DFT results

With DFT-HSE06, we obtain for K2PbHfTe4 in P2/m, No. 10 a lattice parameter a of 7.918 angstrom, a unit cell dimension b of 4.394 angstrom, a unit-cell parameter c of 8.480 angstrom, a D_calc of 5.718 g cm⁻³, an average nearest-neighbor distance of 3.109 angstrom and a lattice angle β of the conventional cell of 106.5 deg.
With DFT-r2SCAN, we obtain for MgGa2O4 in Cmcm a lattice parameter a of 2.874 angstrom, a unit cell dimension b of 9.520 angstrom, a unit-cell parameter c of 9.589 angstrom, a D_calc of 5.766 g cm⁻³ and an average nearest-neighbor distance of 1.969 angstrom. As measured, MgGa2O4 (spinel, Fd-3m) has a density of 5.317 g/cm³ (single crystal, X-ray density).
With DFT-r2SCAN, we obtain for Nb2VRh in Ama2, No. 40 a lattice parameter a of 5.067 angstrom, a unit cell dimension b of 7.093 angstrom, a unit-cell parameter c of 7.071 angstrom, a D_calc of 8.878 g cm⁻³ and an average nearest-neighbor distance of 2.571 angstrom.
With DFT-PBEsol, we obtain for CsRbIn2Br6 in Cm a lattice parameter a of 15.63 angstrom, a unit cell dimension b of 9.107 angstrom, a unit-cell parameter c of 6.394 angstrom, a D_calc of 3.682 g cm⁻³, an average nearest-neighbor distance of 2.766 angstrom and a lattice angle β of the conventional cell of 113.2 deg.
With DFT-PBEsol, we obtain for Sm2ZnAl in Cmmm, No. 65 a lattice parameter a of 5.107 angstrom, a unit cell dimension b of 5.109 angstrom, a unit-cell parameter c of 7.426 angstrom, a D_calc of 6.738 g cm⁻³, an average nearest-neighbor distance of 3.145 angstrom and a mean Zn–neighbor distance (8 nearest neighbors) of 3.134 angstrom.
Calculations on ScZnAlO4 in R3m, No. 160 with DFT-r2SCAN yield a lattice parameter a of 3.221 angstrom, a unit-cell parameter c of 25.31 angstrom, a D_calc of 4.409 g cm⁻³, an average nearest-neighbor distance of 1.927 angstrom, a shortest bond length from O to its first coordination sphere of 1.860 angstrom and a distance from oxygen to the furthest atom in its first coordination sphere of 2.134 angstrom.
Calculations on beta-arsenic tritelluride in R-3m, No. 166 ((0001)-plane biaxial strain: +0.8%) with r²SCAN+D3(BJ) yield a lattice parameter a of 4.077 angstrom, a unit-cell parameter c of 29.39 angstrom, a D_calc of 6.272 g cm⁻³, an average nearest-neighbor distance of 2.863 angstrom, a shortest bond length from Te to its first coordination sphere of 2.834 angstrom and a distance from tellurium to the furthest atom in its first coordination sphere of 2.980 angstrom. Experimentally, unstrained As2Te3 (C2/m) has a density of 6 g/cm³ (300 K). Experimentally, unstrained As2Te3 (R-3m) has a = 4.047, c = 29.492 Å (300 K, powder diffraction).
With DFT-r2SCAN, we obtain for layered hexagonal MgMoN2 (uniaxially strained by -1% along [0001]) a lattice parameter a of 2.913 angstrom, a unit-cell parameter c of 10.42 angstrom, a D_calc of 6.430 g cm⁻³, an average nearest-neighbor distance of 2.121 angstrom, a shortest bond length from N to its first coordination sphere of 2.115 angstrom and a distance from nitrogen to the furthest atom in its first coordination sphere of 2.140 angstrom. In the lab, unstrained MgMoN2 (P63/mmc) shows a = 2.911, c = 10.55 Å (powder XRD).
Calculations on Ga7P2As4Sb in R3m with DFT-r2SCAN yield a lattice parameter a of 4.011 angstrom, a unit-cell parameter c of 68.84 angstrom, a D_calc of 5.045 g cm⁻³ and an average nearest-neighbor distance of 2.431 angstrom.
Calculations on CdPbSeTe in P3m1, No. 156 (at 4.5 gigapascals) with r²SCAN+D3(BJ) yield a lattice parameter a of 4.178 angstrom, a unit-cell parameter c of 15.71 angstrom, a D_calc of 7.357 g cm⁻³, an average nearest-neighbor distance of 2.758 angstrom, a shortest bond length from Pb to its first coordination sphere of 2.775 angstrom and a distance from lead to the furthest atom in its first coordination sphere of 2.978 angstrom.
With DFT-r2SCAN, we obtain for Cu2ZnSiS4 in Pc (+1% uniaxial strain along [100]) a lattice parameter a of 6.173 angstrom, a unit cell dimension b of 6.353 angstrom, a unit-cell parameter c of 9.599 angstrom, a D_calc of 4.016 g cm⁻³, an average nearest-neighbor distance of 2.205 angstrom and a shortest bond length from Zn to its first coordination sphere of 2.322 angstrom. Experiment gives Cu2ZnSiS4 (Pc) a = 6.134 Å (synchrotron powder X-ray diffraction, on the paper's own axes). Experiment gives unstrained Cu2ZnSiS4 (orthorhombic, Pmn21) a density of 3.964 g/cm³ (calculated from X-ray cell).
Calculations on HfCoNiSi3 in R3m (-1% biaxial strain in the (0001) plane) with DFT-r2SCAN yield a lattice parameter a of 3.825 angstrom, a unit-cell parameter c of 20.27 angstrom, a D_calc of 7.377 g cm⁻³, an average nearest-neighbor distance of 2.337 angstrom, a shortest bond length from Co to its first coordination sphere of 2.328 angstrom and a distance from cobalt to the furthest atom in its first coordination sphere of 2.571 angstrom.
Calculations on NiRhF6 in R-3 with DFT-r2SCAN yield a lattice parameter a of 4.916 angstrom, a unit-cell parameter c of 13.47 angstrom, a D_calc of 4.869 g cm⁻³, an average nearest-neighbor distance of 1.932 angstrom, a shortest bond length from F to its first coordination sphere of 1.927 angstrom and a distance from fluorine to the furthest atom in its first coordination sphere of 1.965 angstrom.
Calculations on SrVO2 in C2/m, No. 12 with DFT-PBEsol yield a lattice parameter a of 5.604 angstrom, a unit cell dimension b of 3.313 angstrom, a unit-cell parameter c of 5.603 angstrom, a D_calc of 5.796 g cm⁻³, an average nearest-neighbor distance of 2.230 angstrom and a lattice angle β of the conventional cell of 110.0 deg.
With DFT-HSE06, we obtain for Ca2In3GaTe8 in Pm (+3.6% biaxial strain in the (010) plane) a lattice parameter a of 6.981 angstrom, a unit cell dimension b of 11.40 angstrom, a unit-cell parameter c of 7.063 angstrom, a D_calc of 5.020 g cm⁻³, an average nearest-neighbor distance of 2.839 angstrom and a shortest bond length from Ca to its first coordination sphere of 3.336 angstrom.
Calculations on Ti3Cu4 in I4/mmm, No. 139 ((001)-plane biaxial strain: -1%) with DFT-r2SCAN yield a lattice parameter a of 3.083 angstrom, a unit-cell parameter c of 19.99 angstrom, a D_calc of 6.951 g cm⁻³, an average nearest-neighbor distance of 2.561 angstrom, a shortest bond length from Ti to its first coordination sphere of 2.600 angstrom and a distance from titanium to the furthest atom in its first coordination sphere of 3.176 angstrom. Experimentally, unstrained Ti3Cu4 (Ti3Cu4 type, I4/mmm) has a = 3.12 Å.
With DFT-r2SCAN, we obtain for Pb5SnS4Se2 in P-3m1, No. 164 a lattice parameter a of 4.254 angstrom, a unit-cell parameter c of 20.85 angstrom, a D_calc of 7.324 g cm⁻³, an average nearest-neighbor distance of 2.997 angstrom, a shortest bond length from Se to its first coordination sphere of 3.066 angstrom and a distance from selenium to the furthest atom in its first coordination sphere of 3.068 angstrom.
With DFT-r2SCAN, we obtain for KLaTi2O6 in C2/m, No. 12 a lattice parameter a of 11.40 angstrom, a unit cell dimension b of 5.412 angstrom, a unit-cell parameter c of 5.903 angstrom, a D_calc of 3.631 g cm⁻³, an average nearest-neighbor distance of 1.982 angstrom and a lattice angle β of the conventional cell of 111.8 deg.
With DFT-r2SCAN, we obtain for LaMoN3 in Pmc21 (-1.6% uniaxial strain along [010]) a lattice parameter a of 3.936 angstrom, a unit cell dimension b of 5.663 angstrom, a unit-cell parameter c of 5.928 angstrom, a D_calc of 6.960 g cm⁻³, an average nearest-neighbor distance of 1.985 angstrom and a shortest bond length from Mo to its first coordination sphere of 1.802 angstrom.
With DFT-HSE06, we obtain for AlNbO4 in Pnc2 a lattice parameter a of 4.808 angstrom, a unit cell dimension b of 4.586 angstrom, a unit-cell parameter c of 5.454 angstrom, a D_calc of 5.078 g cm⁻³, an average nearest-neighbor distance of 1.882 angstrom and a shortest bond length from Al to its first coordination sphere of 1.842 angstrom.
With DFT-r2SCAN, we obtain for CsHg2 in Imma, No. 74 a lattice parameter a of 5.636 angstrom, a unit cell dimension b of 8.740 angstrom, a unit-cell parameter c of 9.334 angstrom, a D_calc of 7.716 g cm⁻³ and an average nearest-neighbor distance of 3.352 angstrom.
Calculations on Al2BPAs2 in P3m1, No. 156 ((0001)-plane biaxial strain: -1%) with DFT-r2SCAN yield a lattice parameter a of 3.720 angstrom, a unit-cell parameter c of 9.423 angstrom, a D_calc of 3.610 g cm⁻³, an average nearest-neighbor distance of 2.245 angstrom, a shortest bond length from Al to its first coordination sphere of 2.359 angstrom and a distance from aluminum to the furthest atom in its first coordination sphere of 2.423 angstrom.
With DFT-r2SCAN, we obtain for NiPtCu8 in P4/m, No. 83 ((001)-plane biaxial strain: -0.8%) a lattice parameter a of 5.644 angstrom, a unit-cell parameter c of 3.677 angstrom, a D_calc of 10.80 g cm⁻³, an average nearest-neighbor distance of 2.483 angstrom, a shortest bond length from Pt to its first coordination sphere of 2.577 angstrom and a distance from platinum to the furthest atom in its first coordination sphere of 2.596 angstrom.
Calculations on CsRbOsO2F4 in Cm, No. 8 with DFT-r2SCAN yield a lattice parameter a of 10.43 angstrom, a unit cell dimension b of 6.256 angstrom, a unit-cell parameter c of 4.896 angstrom, a D_calc of 5.374 g cm⁻³, an average nearest-neighbor distance of 2.139 angstrom and a lattice angle β of the conventional cell of 90.64 deg.